DFT results

With DFT (PBEsol), we obtain for tetragonal ScAg₂Ga [P4/mmm] (at the lattice parameters of ScPd₂Ga) a resistivity times mean free path, ρλ (in the basal plane) of 11.01 10⁻¹⁶ Ω m² and a resistivity times mean free path, ρλ (along c) of 15.50 10⁻¹⁶ Ω m².

With DFT-LDA, we obtain for GaAlN2 [P3m1] (at 12 GPa) a mean electron effective mass of 0.27 m_e.

Calculations on NbTe2 [R3m] with HSE06+D3(BJ) yield a density of states within about 0.2 eV of the Fermi level of 0.652 states/eV per atom and a mean Fermi velocity of 3.615 10⁵ m/s.

With PET-OMat-S (machine-learned potential), we obtain for tetragonal Ca₈ZnAg₃ [P422] a shear modulus (Hill average) of 12.47 GPa, a Young's modulus (Hill average) of 32.48 GPa, a highest zone-centre vibration of the computed cell of 167.2 cm⁻¹, a Poisson's ratio (Hill average) of 0.302, a longitudinal speed of sound in a polycrystal of 3.749 km/s and a transverse speed of sound in a polycrystal of 1.996 km/s.

With DFT (r2SCAN), we obtain for ilmenite-type CoMnO₃ a calculated band gap of 0.59 eV.

With LDA+SOC, we obtain for orthorhombic CsAlSe₂ [Ama2] a calculated smallest direct gap of 2.506 eV.

With DFT (r2SCAN), we obtain for cubic caesium borohydride [F4̄3m] a volume of 16.5 Å³/atom.

With WC, we obtain for orthorhombic MgZnSSe [Pmm2] (under 2 GPa) a calculated band gap of 2.03 eV.

Calculations on w-aluminum nitride with DFT (r2SCAN) (remark: without LO-TO splitting) yield a highest zone-center phonon frequency of 743 cm-1. Experiment gives AlN (F-43m) a highest zone-centre phonon of 646 cm⁻¹ (film, infrared spectroscopic ellipsometry).

With DFT (PBEsol), we obtain for monoclinic KAgZn₃SO₃ [Cm] a volume of 15.8 Å³/atom.

Calculations on In3Al4P7 [R3m] with mBEEF (remark: doubtful: it includes the strain energy of another functional's geometry) yield a formation energy of -0.54 eV/atom.

Calculations on rhombohedral GaBAs₂ [R3m] with SOGGA11-X yield a calculated smallest direct gap of 2.765 eV.

With hybrid DFT (HSE06), we obtain for VB2 [R-3m] (-1.6% uniaxial strain along [0001]) a lowest optical phonon at the zone centre (negative if imaginary) of 301.8 cm⁻¹.

With DFT (PBEsol), we obtain for trigonal LaSc₂S₃ [P3̄m1] a resistivity times mean free path, ρλ (in the basal plane) of 12.27 10⁻¹⁶ Ω m², a resistivity times mean free path, ρλ (along c) of 11.09 10⁻¹⁶ Ω m², a Poisson's ratio (Hill average) of 0.273, a longitudinal speed of sound in a polycrystal of 6.065 km/s, a transverse speed of sound in a polycrystal of 3.391 km/s and an elastic Debye temperature of 418.9 K.

Calculations on hexagonal TeAsCl [P6₃mc] (+1.2% [11̄00] uniaxial strain) with HSE06+D3 yield a lattice constant a of 3.902 Å, a lattice constant c of 12.34 Å, a density of 4.892 g/cm³, a mean distance to the nearest neighbour of 2.746 Å, a shortest distance from Te to its first shell of neighbours of 2.738 Å and a longest distance from Te to its first shell of neighbours of 2.748 Å.

Calculations on PbZnTe2 [P3m1] with r2SCAN+rVV10 yield a mean electron effective mass of 0.10 m_e.

Calculations on IrPt2Cu [Pmmm] with hybrid DFT (HSE06) yield a lowest optical phonon at the zone centre (negative if imaginary) of 103.0 cm⁻¹.

With hybrid DFT (HSE06), we obtain for orthorhombic GeSi₅ [Imm2] (-2.25% strain along [010], no Poisson relaxation) a calculated smallest direct gap of 1.583 eV.

With DFT (PBEsol), we obtain for La2MnCo3Ge4 [C222] (remark: doubtful) a formation energy of -0.59 eV/atom.

With PET-OMat-S (machine-learned potential), we obtain for orthorhombic Y₂Mn₄SnSi₃ [Amm2] a formation energy of -0.51 eV/atom.

With hybrid DFT (HSE06), we obtain for trigonal KLuSe₂ [P3̄m1] (biaxial ε∥ = -2%, (101̄0) plane) a calculated smallest direct gap of 3.445 eV.

With DFT (r2SCAN), we obtain for cubic VNb [Fd3̄m] (remark: without LO-TO splitting) a highest zone-center phonon frequency of 237 cm-1.

With DFT (PBEsol), we obtain for trigonal Ga₅AlP₂Sb₄ [P3m1] an elastic constant C44 of 30.15 GPa, a Poisson's ratio (Hill average) of 0.261, a Vickers hardness (empirical estimate) of 5.042 GPa, a longitudinal speed of sound in a polycrystal of 4.559 km/s, a transverse speed of sound in a polycrystal of 2.592 km/s and an elastic Debye temperature of 290.5 K.

Calculations on triclinic CsVSSe₂ [P1̄] with N12 yield a calculated band gap of 0.00 eV.

Calculations on tetragonal ScAgS₂ [P4̄2₁m] with DFT (r2SCAN) (remark: without LO-TO splitting) yield a highest zone-center phonon frequency of 313 cm-1.

Calculations on Ag5Al [P4/mmm] with r2SCAN+SOC yield a volume of 16.9 Å³/atom.

With r2SCAN0, we obtain for rhombohedral thallium hexafluoroantimonate [R3̄m] a calculated smallest direct gap of 6.866 eV.

Calculations on rhombohedral Be₂CdZn₂S₅ [R3m] (biaxial ε∥ = +2%, (112̄0) plane) with hybrid DFT (HSE06) (remark: without LO-TO splitting) yield a highest zone-center phonon frequency of 619 cm-1.

Calculations on monoclinic V₂WO₈ [Cm] with hybrid DFT (HSE06) yield a calculated band gap of 2.67 eV.

With optB86b-vdW, we obtain for hydrogen bromide phase III [Cmc2₁] (under 1.5 GPa) a volume of 18.8 Å³/atom. Measurements on HBr (Cmc21) at ambient pressure find a volume of 23.36 Å³/atom (diffraction).

With HISS, we obtain for rhombohedral BePb₂Zn₂Te₅ [R3m] a calculated smallest direct gap of 1.202 eV and a hole mass (harmonic mean over directions) of 0.517 m_e.

Calculations on InAl5As4P2 [P3m1] with PET-OMAD-S (machine-learned potential) yield a shear modulus (Hill average) of 34.92 GPa, a Young's modulus (Hill average) of 89.91 GPa, an elastic constant C11 of 121.1 GPa, an elastic constant C12 of 52.94 GPa, an elastic constant C13 of 36.09 GPa and an elastic constant C33 of 141.7 GPa.